formula & symmetry & system & lab value & theory & remark & result \\
\hline
zinc blende InSb & - & - & zone-centre TO phonon 185 cm⁻¹ (cubic) & r²SCAN & - & ν$_{TO}$(Γ) 174 cm⁻¹ \\
B20 FeGe & P213 & - & ordered moment 1 μB (for Fe) & r2SCANh & - & spin moment per Fe atom 2.72 μ_B \\
alpha-TeO$_2$ & P4$_1$2$_1$2 & structure relaxed at the r²SCAN level & optical gap 3.5 eV & G0W0 and the Bethe-Salpeter equation, for the lowest exciton, which may be dark or indirect & - & theoretical optical (excitonic) gap 4.10 eV \\
spinel MnCr$_2$S$_4$ & - & - & ordered moment 4.7 μB (powder, for Mn, 4.2 K, neutron diffraction), ordered moment 3 μB (powder, for Cr, 4.2 K, neutron diffraction) & vdW-DF2 & - & spin moment per Mn atom 3.96 μ_B; spin moment per Cr atom 2.61 μ_B \\
rock-salt NaCl & Fm-3m & - & NaCl (Fm-3m): highest zone-centre phonon 164 cm⁻¹ (film, far-infrared transmission) & r2SCAN0 & without LO-TO splitting & highest optical phonon frequency at Γ 173 cm⁻¹ \\
NaSi3BO8 & P-1 & - & bulk modulus 68.7 GPa (triclinic feldspar, B ordered in T1o, high-pressure powder X-ray diffraction) & optB86b-vdW, Reuss's bound, as under hydrostatic pressure & - & bulk modulus B$_0$ 68 GPa \\
cubic NiCr$_2$O$_4$ & - & - & NiCr2O4 (I41/amd): bulk modulus 183 GPa (powder, 300 K, synchrotron XRD in helium-loaded diamond-anvil cell) & B3LYP & - & bulk modulus B$_0$ 186 GPa \\
β-K$_3$AlF$_6$ & - & - & - & r2SCANh & - & unit-cell parameter a 13.239 angstrom; lattice parameter c 8.555 angstrom \\
post-perovskite CaPtO$_3$ & - & - & - & HSE06 & - & heat of formation -1.62 eV atom⁻¹ \\
fluorite TbO2 & Fm-3m & 4f electrons in the valence & optical gap 2.0 eV (for charge transfer from O 2p to Tb 4f, at an unstated temperature, by diffuse reflectance) & HSE06 & - & theoretical bandgap 2.53 eV \\
orthoferrite SmFeO$_3$ & - & - & ordered moment 3.692 μB (single crystal, for Fe, single-crystal neutron diffraction at 300 K) & HSE06 & 4f moments left out & spin moment per Fe atom 3.98 μ_B \\
intermetallic Ti$_2$Ag & I4/mmm & - & - & revTPSS & - & atomic volume 16.8 A^3/atom \\
antifluorite Na$_2$Se & - & based on the r²SCAN-rVV10 crystal structure & - & DD-r2SCANH with spin-orbit coupling & - & theoretical bandgap 4.07 eV \\
spinel MnFe$_2$O$_4$ & - & - & - & vdW-DF2 & - & C33 187 GPa; C44 68.4 GPa; C66 68.4 GPa \\
beryl (Be$_3$Al$_2$Si$_6$O$_{18}$) & - & - & - & r2SCANh & - & ε$_∞$ 2.38 \\
zinc blende AlSb & - & - & bulk modulus 58.2 GPa & r2SCAN+D4 & - & bulk modulus B$_0$ 57 GPa \\
B1 CaO & - & - & highest zone-centre phonon 295 cm⁻¹ (infrared dielectric response) & revPBE & without LO-TO splitting & highest optical phonon frequency at Γ 240 cm⁻¹ \\
FePS3 & C2/m & - & - & revPBE+D3 & D3 may have made this false & heat of formation -0.39 eV atom⁻¹ \\
L21 Co$_2$MnSi & - & - & ordered moment 0.75 μB (Heusler, for Co), ordered moment 3.6 μB (L21, for Mn) & BEEF-vdW & - & spin moment per Co atom 1.07 μ_B; spin moment per Mn atom 2.96 μ_B \\
cubic SrF$_2$ & - & - & - & PBE & - & theoretical minimum direct band gap 6.88 eV \\
Cd$_2$SnO$_4$ (cadmium tin oxide) & Pbam & structure relaxed at the r²SCAN level & - & HISS & - & theoretical bandgap 3.00 eV \\
Heusler Ni2MnSn & Fm-3m & - & saturation moment per atom 1.05 μB (L21, spontaneous magnetisation at 4.2 or 5 K) & r2SCAN+D3 & - & magnetic moment per atom 1.10 Bohr magnetons per atom \\
YCd$_4$O(BO$_3$)$_3$ & Cm & - & - & PBE+D3 & - & unit-cell parameter a 7.957 angstrom; lattice parameter b 15.804 angstrom; lattice parameter c 3.502 angstrom; beta 99.96 ° \\
rock salt PbS & - & - & C44 25 GPa (galena, single crystal, 298 K) & LAK & - & C33 117 GPa; C44 21.1 GPa; C66 21.1 GPa \\